1. CN2V2W (space group I4/mmm): PET-OMat-S (machine-learned potential) average volume per atom 9.5 Å3/atom
2. CuCo5 (space group C2/m): SevenNet-l3i5 (machine-learned potential) average volume per atom 11.0 Å3/atom
3. GaInO3 (space group R3m): rev-vdW-DF2 average volume per atom 12.6 Å3/atom [measured: GaInO3 (P63/mmc): volume 11.42 Å³/atom (diffraction)]
4. Be2CuInTe4 (space group I-42m): HSE06 average volume per atom 26.3 Å3/atom
5. Ag5BiO5 (space group C2/m), under biaxial strain of +1.6% in the (001) plane: r²SCAN average volume per atom 14.8 Å3/atom
6. C6H6O4 (space group P21), at 2 GPa: r2SCAN+D3(BJ) average volume per atom 8.2 Å3/atom [measured: C6H6O4 (P21) at ambient pressure: volume 9.73 Å³/atom (173 K, diffraction)]
7. Ba2Hf3O9Sr (space group P4/mmm), at 4.5 GPa: PBEsol average volume per atom 13.9 Å3/atom
8. C4H8N12O6 (space group P21/c): rVV10 average volume per atom 9.7 Å3/atom [measured: volume 10.07 Å³/atom (293 K, diffraction)]
9. MgGeN2 (space group R-3m), -0.5% uniaxial strain along [1-100]: PET-OMat-S+D3(BJ) (machine-learned potential) average volume per atom 9.4 Å3/atom
10. AgCa2S4Sc (space group P2/m): r²SCAN average volume per atom 21.1 Å3/atom
11. Ba2MnSe4 (space group Fmmm): r²SCAN (remark: not the ground state) average volume per atom 28.5 Å3/atom
12. LaPd2SbAs (space group P4/nmm): r²SCAN average volume per atom 21.4 Å3/atom